Simulation summary

RPBE predicts that Mg4TlAg3 (Im-3m) has a bulk modulus of 50 GPa.
DFT (LDA) predicts that ordered Sc$_{0.5}$Ga$_{0.5}$N (#166) has a volume of 10 Å³/atom.
HSE06@PBE predicts that SnGaSrH (#156) (-0.8% biaxial strain parallel to (0001)) has a calculated smallest direct gap of 1.382 eV.
DFT-PBEsol predicts that nickeline (NiAs) (+1.5% [0001] uniaxial strain, lateral dimensions fixed) (remark: without LO-TO splitting) has a top optical phonon of 277 cm-1.
LAK predicts that Sn$_2$Si (#141) (remark: doubtful: it includes the strain energy of another functional's geometry) has an energy of mixing from Sn and Si in the I41/amd structure of 130.1 meV/atom.
EAM (force field) predicts that AlZr$_3$ (#221) (at p = 2 GPa) has a volume of 22 Å³/atom. Measurements on AlZr3 (Pm-3m) at ambient pressure find a volume of 21.18 Å³/atom (diffraction).
PBE0 gives HfSiC$_2$ (#115) (+1.5% biaxial strain parallel to (001)) (remark: doubtful: the step to a band edge, which was taken from another method's bands, may not hold here) a calculated smallest direct gap of 1.417 eV.
WC gives AlPt$_2$Ti (#99) an energy of formation of -0.8 eV/atom.
DFT-PBE predicts that zinc-blende BAs (-3% biaxial strain parallel to (001)) has a mean electron mass of 0.29 m_e.
HSE03 gives AlInScN$_3$ (#156) a calculated band gap of 2.7 eV.
DFT-r2SCAN gives cubic perovskite CdCsBr$_3$ (#221) a lattice constant a of 5.545 Å, a density of 4.724 g/cm³ and a mean distance to the nearest neighbour of 3.002 Å. In experiments on CdCsBr3 (Pm-3m), a = 5.33 Å (diffraction). In experiments on CdCsBr3 (hexagonal, P63/mmc), the density is 4.77 g/cm³.
DFT-PBE predicts that zinc-blende ZnSe (-0.8% uniaxial strain parallel to [001]) has an energy relative to the unstrained cell of 0.203 meV/atom and a uniaxial stress, positive in tension of -0.331 GPa.